First-principles data

| Crystal | Space group | System | Theory | Remark | Result | measured |
|---|---|---|---|---|---|---|
| monoclinic PdSBr | C2/m | - | r2SCAN+rVV10 | - | lattice constant a 12.91 Å; lattice constant b 3.437 Å; lattice constant c 7.118 Å; density 5.292 g/cm³; mean distance to the nearest neighbour 2.295 Å; β of the conventional cell 119.8 ° | - |
| triclinic C4H4N2O3 | P-1 | 1.5 GPa | HSE06+D3 | - | lattice constant a 4.460 Å; lattice constant b 6.936 Å; lattice constant c 7.080 Å; density 1.960 g/cm³; mean distance to the nearest neighbour 1.120 Å; shortest distance from N to its first shell of neighbours 1.032 Å | C4H4N2O3 (P-1): a = 4.62, b = 7.049, c = 7.345 Å (single crystal, 150 K, single-crystal X-ray diffraction, on the paper's own axes) |
| rhombohedral lanthanum palladium copper oxide La2PdCuO6 | R-3 | biaxial ε∥ = +3%, (0001) plane | DFT (r2SCAN) | - | lattice constant a 5.821 Å; lattice constant c 12.85 Å; density 7.184 g/cm³; mean distance to the nearest neighbour 2.122 Å; shortest distance from Cu to its first shell of neighbours 2.041 Å; longest distance from Cu to its first shell of neighbours 2.041 Å | - |
| orthorhombic MgCd3Se3Te | Pmm2 | biaxial ε∥ = -1%, (001) plane | DFT (r2SCAN) | - | lattice constant a 4.021 Å; lattice constant b 5.693 Å; lattice constant c 8.224 Å; density 6.405 g/cm³; mean distance to the nearest neighbour 2.806 Å; shortest distance from Cd to its first shell of neighbours 2.825 Å | - |
| monoclinic intermetallic Ti7Mn2 | C2/m | biaxial ε∥ = -1.6%, (001) plane | DFT (r2SCAN) | - | lattice constant a 9.914 Å; lattice constant b 2.992 Å; lattice constant c 9.706 Å; density 5.420 g/cm³; mean distance to the nearest neighbour 2.507 Å; shortest distance from Ti to its first shell of neighbours 2.443 Å | - |
| tetragonal intermetallic MnCo3Pt2Ni2 | P-4m2 | 16 GPa | DFT (r2SCAN) | - | lattice constant a 3.597 Å; lattice constant c 7.157 Å; density 13.26 g/cm³; mean distance to the nearest neighbour 2.505 Å; shortest distance from Co to its first shell of neighbours 2.483 Å; longest distance from Co to its first shell of neighbours 2.593 Å | - |
| cubic intermetallic MgPd2Zn | Fm-3m | - | DFT (r2SCAN) | - | lattice constant a 6.167 Å; density 8.569 g/cm³; mean distance to the nearest neighbour 2.670 Å | - |
| monoclinic barium strontium calcium sulfide Ba2SrCaS4 | P2/m | - | DFT (r2SCAN) | - | lattice constant a 7.523 Å; lattice constant b 4.344 Å; lattice constant c 7.558 Å; density 3.781 g/cm³; mean distance to the nearest neighbour 3.023 Å; β of the conventional cell 109.4 ° | - |
| Li2MgSn | F-43m | - | DFT (PBEsol) | - | lattice constant a 6.739 Å; density 3.406 g/cm³; mean distance to the nearest neighbour 2.918 Å | - |
| rhombohedral HfSTe | R-3m | - | r2SCAN+rVV10 | - | lattice constant a 3.795 Å; lattice constant c 38.58 Å; density 7.002 g/cm³; mean distance to the nearest neighbour 2.654 Å; shortest distance from Hf to its first shell of neighbours 2.539 Å; longest distance from Hf to its first shell of neighbours 2.539 Å | - |
| orthorhombic calcium lanthanum selenide Ca3LaSe4 | Cmmm | -0.75% strain applied along the [010] axis | DFT (r2SCAN) | - | lattice constant a 8.491 Å; lattice constant b 11.88 Å; lattice constant c 4.219 Å; density 4.486 g/cm³; mean distance to the nearest neighbour 2.958 Å; shortest distance from La to its first shell of neighbours 3.005 Å | - |
| tetragonal InTe | I4/mcm | +1.6% strain applied along the [001] axis | DFT (r2SCAN) | - | lattice constant a 8.566 Å; lattice constant c 7.326 Å; density 5.991 g/cm³; mean distance to the nearest neighbour 3.039 Å; shortest distance from Te to its first shell of neighbours 2.838 Å; longest distance from Te to its first shell of neighbours 2.838 Å | unstrained InTe (I4/mcm): a = 8.438, c = 7.141 Å (single crystal, 300 K, single-crystal X-ray diffraction); unstrained InTe (tetragonal, I4/mcm): density = 6.29 g/cm³ |
| cubic BaTiO3 | - | - | DFT (PBEsol) | - | lattice constant a 3.972 Å; density 6.179 g/cm³; mean distance to the nearest neighbour 2.151 Å; shortest distance from Ba to its first shell of neighbours 2.809 Å; longest distance from Ba to its first shell of neighbours 2.809 Å | a = 3.98 Å (E2_1 (perovskite type)), density = 6.02 g/cm³ (cubic) |
| trigonal intermetallic WMo4Ni | P3m1 | - | DFT (PBEsol) | - | lattice constant a 2.722 Å; lattice constant c 13.93 Å; density 11.63 g/cm³; mean distance to the nearest neighbour 2.678 Å | - |
| tetragonal intermetallic Cu5Al4 | I4/mmm | - | DFT (r2SCAN) | - | lattice constant a 7.864 Å; lattice constant c 3.747 Å; density 6.101 g/cm³; mean distance to the nearest neighbour 2.540 Å; shortest distance from Cu to its first shell of neighbours 2.508 Å; longest distance from Cu to its first shell of neighbours 2.641 Å | - |
| monoclinic intermetallic Ni5Sn | C2/m | non-spin-polarized | DFT (r2SCAN) | - | lattice constant a 7.945 Å; lattice constant b 3.652 Å; lattice constant c 5.139 Å; density 9.613 g/cm³; mean distance to the nearest neighbour 2.460 Å | - |
| rhombohedral barium nickel oxide Ba6Ni5O15 | R32 | - | DFT (r2SCAN) | - | lattice constant a 9.929 Å; lattice constant c 12.74 Å; density 6.218 g/cm³; mean distance to the nearest neighbour 2.037 Å; shortest distance from Ni to its first shell of neighbours 1.836 Å; longest distance from Ni to its first shell of neighbours 2.150 Å | a = 9.889, c = 12.867 Å |
| triclinic intermetallic Cr4Al11 | P-1 | 12 GPa | DFT (r2SCAN) | doubtful: the cells may differ in a second way, such as a distortion that only some of them made, so their differences needn't come from the stated change | lattice constant a 4.818 Å; lattice constant b 4.974 Å; lattice constant c 8.676 Å; density 4.244 g/cm³; mean distance to the nearest neighbour 2.441 Å; shortest distance from Cr to its first shell of neighbours 2.380 Å | - |
| calcite-type FeBO3 | - | +1% strain applied along the [0001] axis | DFT (r2SCAN) | - | lattice constant a 4.615 Å; lattice constant c 14.59 Å; density 4.244 g/cm³; mean distance to the nearest neighbour 1.509 Å; shortest distance from Fe to its first shell of neighbours 2.028 Å; longest distance from Fe to its first shell of neighbours 2.028 Å | unstrained FeBO3 (rhombohedral calcite structure, R-3c): a = 4.626, c = 14.493 Å (single crystal); unstrained FeBO3 (trigonal, R-3c): density = 4.28 g/cm³ (298 K, X-ray density) |
| trigonal intermetallic Ir3RhCo6 | P3m1 | - | DFT (PBEsol) | - | lattice constant a 2.617 Å; lattice constant c 20.37 Å; density 14.20 g/cm³; mean distance to the nearest neighbour 2.490 Å | - |
| tetragonal hafnium nickel aluminum arsenide Hf2Ni2AlAs | I-42d | +1% strain applied along the [001] axis | hybrid DFT (HSE06) | - | lattice constant a 5.822 Å; lattice constant c 11.86 Å; density 9.520 g/cm³; mean distance to the nearest neighbour 2.527 Å; shortest distance from As to its first shell of neighbours 2.519 Å; longest distance from As to its first shell of neighbours 2.519 Å | - |
| tetragonal hafnium tantalum oxide HfTaO4 | P4/nmm | 15 GPa | DFT (r2SCAN) | - | lattice constant a 3.498 Å; lattice constant c 9.782 Å; density 11.75 g/cm³; mean distance to the nearest neighbour 2.130 Å; shortest distance from O to its first shell of neighbours 2.124 Å; longest distance from O to its first shell of neighbours 2.479 Å | - |
| cubic manganese nitride Mn4N | Pm-3m | - | DFT (PBEsol) | doubtful | lattice constant a 3.689 Å; density 7.732 g/cm³; mean distance to the nearest neighbour 1.997 Å; shortest distance from Mn to its first shell of neighbours 1.845 Å; longest distance from Mn to its first shell of neighbours 2.609 Å | a = 3.86 Å (ε, face-centered cubic), density = 6.789 g/cm³ (X-ray density) |
| Mg2Ir2Ga3 | C2/m | +1.2% biaxial strain in the (001) plane | DFT (r2SCAN) | - | lattice constant a 9.606 Å; lattice constant b 3.921 Å; lattice constant c 6.812 Å; density 8.933 g/cm³; mean distance to the nearest neighbour 2.575 Å; shortest distance from Mg to its first shell of neighbours 2.769 Å | - |